We ran DFT (r2SCAN) on tetragonal ZrScGe (P4/nmm) (remark: metallic, and in good metals electrons carry most of the heat) and found that its electronic thermal conductivity κe at 300 K estimated using the Wiedemann-Franz law is 16 W/(m·K), its Pugh's ratio B/G is 1.91, its longitudinal sound velocity is 5.40 km/s, its transverse speed of sound is 3.00 km/s, its average speed of sound is 3.34 km/s, its Debye temperature is 361 K and its theoretical minimum κL is 0.84 W/(m·K).
When ScZrCu4Ga2 (P-6m2) is calculated with DFT (r2SCAN) (remark: metallic, and in good metals electrons carry most of the heat), the electronic thermal conductivity κe at 300 K estimated using the Wiedemann-Franz law is 31 W/(m·K), the Pugh's ratio B/G is 2.00, the longitudinal sound velocity is 5.37 km/s, the transverse speed of sound is 2.94 km/s, the average speed of sound is 3.28 km/s, the Debye temperature is 395 K and the theoretical minimum κL is 1.0 W/(m·K).
When rhombohedral TaSe (R-3m) is calculated with r2SCAN+rVV10 (remark: metallic, and in good metals electrons carry most of the heat), the carrier thermal conductivity LσT at 300 K calculated with PBEsol is 8.0 W/(m·K), the Pugh's ratio B/G is 2.23, the longitudinal sound velocity is 3.05 km/s, the transverse speed of sound is 1.62 km/s, the average speed of sound is 1.81 km/s, the Debye temperature is 195 K and the theoretical minimum κL is 0.46 W/(m·K).
When TiNbAlC (P-6m2) is calculated with DFT (r2SCAN) (remark: metallic, and in good metals electrons carry most of the heat), the electronic thermal conductivity κe at 300 K estimated using the Wiedemann-Franz law is 32 W/(m·K), the Pugh's ratio B/G is 1.37, the longitudinal sound velocity is 7.95 km/s, the transverse speed of sound is 4.84 km/s, the average speed of sound is 5.35 km/s, the Debye temperature is 658 K and the theoretical minimum κL is 1.7 W/(m·K).
We ran DFT (r2SCAN) on trigonal In2TaTi3C2 (P3m1) (remark: metallic, and in good metals electrons carry most of the heat) and found that its electronic thermal conductivity κe at 300 K estimated using the Wiedemann-Franz law is 31 W/(m·K), its Pugh's ratio B/G is 1.39, its longitudinal sound velocity is 6.10 km/s, its transverse speed of sound is 3.69 km/s, its average speed of sound is 4.08 km/s, its Debye temperature is 492 K and its theoretical minimum κL is 1.2 W/(m·K).
We ran DFT (r2SCAN) on orthorhombic rhodium germanide (Pnma) (remark: metallic, and in good metals electrons carry most of the heat) and found that its electronic thermal conductivity κe at 300 K estimated using the Wiedemann-Franz law is 18 W/(m·K), its Pugh's ratio B/G is 2.65, its longitudinal sound velocity is 5.13 km/s, its transverse speed of sound is 2.57 km/s, its average speed of sound is 2.89 km/s, its Debye temperature is 347 K and its theoretical minimum κL is 0.94 W/(m·K). As measured, it has a Debye temperature of 303 K (orthorhombic MnP-type, ceramic, calorimetric, low-temperature specific heat fit below 6 K).
We ran DFT (r2SCAN) on Sc3Ir4Al (Pmmm) (remark: metallic, and in good metals electrons carry most of the heat) and found that its electronic thermal conductivity κe at 300 K estimated using the Wiedemann-Franz law is 120 W/(m·K), its Pugh's ratio B/G is 2.03, its longitudinal sound velocity is 5.12 km/s, its transverse speed of sound is 2.79 km/s, its average speed of sound is 3.12 km/s, its Debye temperature is 370 K and its theoretical minimum κL is 0.95 W/(m·K).
We ran DFT (r2SCAN) on trigonal Ga3Ni2 (P-3m1) (remark: metallic, and in good metals electrons carry most of the heat) and found that its electronic thermal conductivity κe at 300 K estimated using the Wiedemann-Franz law is 110 W/(m·K), its Pugh's ratio B/G is 1.87, its longitudinal sound velocity is 5.56 km/s, its transverse speed of sound is 3.10 km/s, its average speed of sound is 3.45 km/s, its Debye temperature is 431 K and its theoretical minimum κL is 1.1 W/(m·K).
We ran DFT (r2SCAN) on NiPdSi2 (P21/m) (remark: metallic, and in good metals electrons carry most of the heat) and found that its electronic thermal conductivity κe at 300 K estimated using the Wiedemann-Franz law is 47 W/(m·K), its Pugh's ratio B/G is 2.37, its longitudinal sound velocity is 6.27 km/s, its transverse speed of sound is 3.26 km/s, its average speed of sound is 3.64 km/s, its Debye temperature is 457 K and its theoretical minimum κL is 1.3 W/(m·K).
We ran DFT (r2SCAN) on rhombohedral Rh2Sm3 (R-3) (remark: metallic, and in good metals electrons carry most of the heat) and found that its electronic thermal conductivity κe at 300 K estimated using the Wiedemann-Franz law is 4.3 W/(m·K), its Pugh's ratio B/G is 3.62, its longitudinal sound velocity is 3.30 km/s, its transverse speed of sound is 1.48 km/s, its average speed of sound is 1.67 km/s, its Debye temperature is 172 K and its theoretical minimum κL is 0.41 W/(m·K).
We ran DFT (r2SCAN) on rhombohedral HfLaN2 (R-3m) (remark: metallic, and in good metals electrons carry most of the heat) and found that its electronic thermal conductivity κe at 300 K estimated using the Wiedemann-Franz law is 34 W/(m·K), its Pugh's ratio B/G is 1.56, its longitudinal sound velocity is 6.00 km/s, its transverse speed of sound is 3.53 km/s, its average speed of sound is 3.91 km/s, its Debye temperature is 480 K and its theoretical minimum κL is 1.2 W/(m·K).
We ran DFT (r2SCAN) on cubic In3La (Pm-3m) (remark: metallic, and in good metals electrons carry most of the heat) and found that its electronic thermal conductivity κe at 300 K estimated using the Wiedemann-Franz law is 40 W/(m·K), its Pugh's ratio B/G is 1.87, its longitudinal sound velocity is 3.57 km/s, its transverse speed of sound is 1.99 km/s, its average speed of sound is 2.22 km/s, its Debye temperature is 220 K and its theoretical minimum κL is 0.47 W/(m·K). When it is measured, the Debye temperature is 194 K (calorimetric, specific heat at 1.5-4.2 K).
When trigonal In2V3TiC2 (P3m1) is calculated with DFT (r2SCAN) (remark: metallic, and in good metals electrons carry most of the heat), the electronic thermal conductivity κe at 300 K estimated using the Wiedemann-Franz law is 16 W/(m·K), the Pugh's ratio B/G is 1.33, the longitudinal sound velocity is 6.39 km/s, the transverse speed of sound is 3.91 km/s, the average speed of sound is 4.32 km/s, the Debye temperature is 538 K and the theoretical minimum κL is 1.4 W/(m·K).
When HoPt (Pnma) is calculated with DFT (r2SCAN) (remark: metallic, and in good metals electrons carry most of the heat), the electronic thermal conductivity κe at 300 K estimated using the Wiedemann-Franz law is 36 W/(m·K), the Pugh's ratio B/G is 3.16, the longitudinal sound velocity is 3.44 km/s, the transverse speed of sound is 1.62 km/s, the average speed of sound is 1.83 km/s, the Debye temperature is 196 K and the theoretical minimum κL is 0.48 W/(m·K).
We ran DFT (r2SCAN) on orthorhombic GaBa3Ge3 (Imm2) (remark: metallic, and in good metals electrons carry most of the heat) and found that its electronic thermal conductivity κe at 300 K estimated using the Wiedemann-Franz law is 5.8 W/(m·K), its Pugh's ratio B/G is 1.51, its longitudinal sound velocity is 3.58 km/s, its transverse speed of sound is 2.12 km/s, its average speed of sound is 2.35 km/s, its Debye temperature is 223 K and its theoretical minimum κL is 0.44 W/(m·K).
We ran DFT (r2SCAN) on hexagonal V3Ta2Ge (P6_3/mmc) (remark: metallic, and in good metals electrons carry most of the heat) and found that its electronic thermal conductivity κe at 300 K estimated using the Wiedemann-Franz law is 6.7 W/(m·K), its Pugh's ratio B/G is 2.83, its longitudinal sound velocity is 5.18 km/s, its transverse speed of sound is 2.54 km/s, its average speed of sound is 2.85 km/s, its Debye temperature is 345 K and its theoretical minimum κL is 0.94 W/(m·K).
We ran DFT (r2SCAN) on hexagonal cesium graphite (P6/mmm) (remark: metallic, and in good metals electrons carry most of the heat) and found that its electronic thermal conductivity κe at 300 K estimated using the Wiedemann-Franz law is 58 W/(m·K), its Pugh's ratio B/G is 1.50, its longitudinal sound velocity is 8.07 km/s, its transverse speed of sound is 4.79 km/s, its average speed of sound is 5.31 km/s, its Debye temperature is 652 K and its theoretical minimum κL is 1.7 W/(m·K). Measurements on CsC8 (phase not stated) find a Debye temperature of 342.1 K (calorimetric, from low-temperature T^3 term, low-temperature specific heat).
We ran DFT (r2SCAN) on hexagonal ZnZr2N (P6_3/mmc) (remark: metallic, and in good metals electrons carry most of the heat) and found that its carrier thermal conductivity LσT at 300 K calculated with PBEsol is 18 W/(m·K), its Pugh's ratio B/G is 1.69, its longitudinal sound velocity is 6.06 km/s, its transverse speed of sound is 3.49 km/s, its average speed of sound is 3.87 km/s, its Debye temperature is 455 K and its theoretical minimum κL is 1.1 W/(m·K).
We ran DFT (r2SCAN) on cubic ZnRhNiSc (F-43m) (remark: metallic, and in good metals electrons carry most of the heat) and found that its carrier thermal conductivity LσT at 300 K calculated with PBEsol is 34 W/(m·K), its Pugh's ratio B/G is 5.08, its longitudinal sound velocity is 4.91 km/s, its transverse speed of sound is 1.94 km/s, its average speed of sound is 2.20 km/s, its Debye temperature is 271 K and its theoretical minimum κL is 0.84 W/(m·K).
When hexagonal PdMg3Y3Ge2 (P-62m) is calculated with DFT (r2SCAN) (remark: metallic, and in good metals electrons carry most of the heat), the electronic thermal conductivity κe at 300 K estimated using the Wiedemann-Franz law is 17 W/(m·K), the Pugh's ratio B/G is 1.44, the longitudinal sound velocity is 5.40 km/s, the transverse speed of sound is 3.24 km/s, the average speed of sound is 3.59 km/s, the Debye temperature is 383 K and the theoretical minimum κL is 0.85 W/(m·K).
When 4H-copper (P6_3/mmc) is calculated with DFT (r2SCAN) (remark: metallic, and in good metals electrons carry most of the heat), the electronic thermal conductivity κe at 300 K estimated using the Wiedemann-Franz law is 370 W/(m·K), the Pugh's ratio B/G is 2.93, the longitudinal sound velocity is 5.08 km/s, the transverse speed of sound is 2.46 km/s, the average speed of sound is 2.76 km/s, the Debye temperature is 365 K and the theoretical minimum κL is 1.1 W/(m·K). When Cu (Fm-3m) is measured, the longitudinal speed of sound is 4759 m/s (293 K) and the mean speed of sound is 2.612 km/s (Debye average of CRC Handbook measured speeds). When Cu (fcc, Fm-3m) is measured, the transverse speed of sound is 2300 m/s, or 2.3 km/s and the Debye temperature is 315 K (298 K).
We ran DFT (r2SCAN) on Co2Al2Ge (P-3m1) (remark: metallic, and in good metals electrons carry most of the heat) and found that its electronic thermal conductivity κe at 300 K estimated using the Wiedemann-Franz law is 64 W/(m·K), its Pugh's ratio B/G is 1.68, its longitudinal sound velocity is 6.94 km/s, its transverse speed of sound is 4.00 km/s, its average speed of sound is 4.44 km/s, its Debye temperature is 559 K and its theoretical minimum κL is 1.5 W/(m·K).
When orthorhombic Sc2LaO4 (Cmcm) is calculated with DFT (r2SCAN) (remark: metallic, and in good metals electrons carry most of the heat), the electronic thermal conductivity κe at 300 K estimated using the Wiedemann-Franz law is 13 W/(m·K), the Pugh's ratio B/G is 1.94, the longitudinal sound velocity is 7.27 km/s, the transverse speed of sound is 4.01 km/s, the average speed of sound is 4.47 km/s, the Debye temperature is 570 K and the theoretical minimum κL is 1.6 W/(m·K).
When tetragonal Ga5CuZr (P4/mmm) is calculated with DFT (r2SCAN) (remark: metallic, and in good metals electrons carry most of the heat), the carrier thermal conductivity LσT at 300 K calculated with PBEsol is 23 W/(m·K), the Pugh's ratio B/G is 2.90, the longitudinal sound velocity is 4.48 km/s, the transverse speed of sound is 2.18 km/s, the average speed of sound is 2.45 km/s, the Debye temperature is 285 K and the theoretical minimum κL is 0.75 W/(m·K).